SCAN run on YbMg2SbBi (space group P3m1), -0.75% uniaxial strain along [0001] (remark: 4f levels left out) finished: harmonic mean of the directional hole effective masses = 0.193 mₑ, total energy per atom referenced to zero strain = 0.271 meV per atom, longitudinal stress in uniaxial tension (+) or compression (−) = -0.475 GPa
PBE run on CdZn3S4 (space group Cm), at 12 GPa finished: harmonic mean of the directional hole effective masses = 0.465 mₑ
PBEsol run on Cu1 Na1 O1 (space group I4/mmm), -1% biaxial strain parallel to (001) (remark: doubtful) finished: harmonic mean of the directional hole effective masses = 3.219 mₑ
vdW-DF-cx run on 3R-molybdenum disulphide, shear strain of +0.75% between the [0001] and [11-20] directions (remark: doubtful: the differences between the cells may be largely numerical noise or rounding) finished: harmonic mean of the directional hole effective masses = 0.681 mₑ [measured: unstrained MoS2 (2H, P63/mmc): hole mass 0.8 m_e (in the basal plane, 20 K, ARPES)]
r²SCAN run on Al3 As2 P1 (space group Imm2) finished: harmonic mean of the directional hole effective masses = 0.301 mₑ, isotropic shear modulus μ (Hill approximation) = 47.16 GPa, E_VRH = 118.4 GPa, Poisson's ratio from the Hill-averaged bulk and shear moduli = 0.255, Vickers hardness predicted by an empirical model = 7.121 GPa
PBEsol run on Bi1 Nb1 Te5 (space group Pm) (remark: doubtful) finished: harmonic mean of the directional hole effective masses = 0.421 mₑ
LDA run on Ge1 O4 Sn2 Zn1 (space group P4/nmm) finished: harmonic mean of the directional hole effective masses = 1.398 mₑ
LAK run on Hf3SiO8 (space group P2/m), at 3 GPa finished: harmonic mean of the directional hole effective masses = 2.075 mₑ
r²SCAN run on Al1 La2 O6 Y1 (space group P3m1) (remark: doubtful) finished: harmonic mean of the directional hole effective masses = 4.746 mₑ
r²SCAN run on Hf3 S5 Se1, nanosheet, +1.5% in-plane biaxial strain finished: harmonic mean of the directional hole effective masses = 0.272 mₑ, total energy per atom referenced to zero strain = 4.388 meV per atom, avg. in-plane σ2D (tension > 0) = 1.444 N/m
r²SCAN run on Nb1 O10 Ta2 V1 (space group Pm) finished: harmonic mean of the directional hole effective masses = 2.670 mₑ
PBE run on Ge3Si3N8 (space group P-6) (remark: doubtful) finished: harmonic mean of the directional hole effective masses = 4.447 mₑ
PBEsol run on In4 N5 Y1 (space group I4/m), -0.75% biaxial strain parallel to (001) finished: harmonic mean of the directional hole effective masses = 0.578 mₑ, total energy per atom referenced to zero strain = 1.603 meV per atom, mean biaxial stress (tension positive) = -2.535 GPa
r²SCAN run on Cs1 I3 Ni1 (space group P6₃/mmc) (remark: doubtful) finished: harmonic mean of the directional hole effective masses = 1.906 mₑ
PBEsol run on ordered In₀.₅Al₁.₅O₃ (space group Cm), -0.75% biaxial strain parallel to (100) finished: harmonic mean of the directional hole effective masses = 2.946 mₑ, total energy per atom referenced to zero strain = 1.145 meV per atom, mean biaxial stress (tension positive) = -2.142 GPa
r²SCAN run on Ba1 O6 Pb1 Ti2 (space group P4/mmm), using the SrPbTi₂O₆ cell parameters (remark: doubtful) finished: harmonic mean of the directional hole effective masses = 0.833 mₑ